Simulation summary

r2SCAN, for the best-conducting or the mean polarisation run on tetragonal Bi4SiTe5 (space group I4/m) finished: first plasmon energy Ep (best-conducting or mean polarisation) = 5.61 eV
r²SCAN run on cubic Th4Si3 (space group I-43d) finished: volume per atom = 26.3 A^3/atom
r²SCAN run on tetragonal B2N (space group I-4m2) finished: volume per atom = 7.3 A^3/atom
r2SCAN+rVV10 run on antifluorite K2Se (space group Fm-3m) finished: calculated density = 2.35 g/cm3, energy above the convex hull of competing phases = -174 meV atom⁻¹, cohesive energy of the solid = 2.81 eV per atom [lab value: density 2.3 g/cm³, cohesive energy 2.7 eV per atom (heats of formation)]
rev-vdW-DF2 run on pilsenite (Bi4Te3) finished: magnetic moment = 0.00 μB per atom
r²SCAN run on cubic MnCoRuGe (space group F-43m) (remark: the magnetic order is undecided) finished: magnetic moment = 0.00 μB per atom [lab value: MnCoRuGe (alloy, Fm-3m): saturation moment per atom 1.025 μB (5 K, VSM magnetisation isotherm up to 40 kOe)]
HSE06 run on rhombohedral GaAlGe2Te2 (space group R3m) finished: volume per atom = 29.7 A^3/atom
r²SCAN run on rhombohedral RaMg(CO3)2 (space group R-3m) finished: E_form = -2.31 eV per atom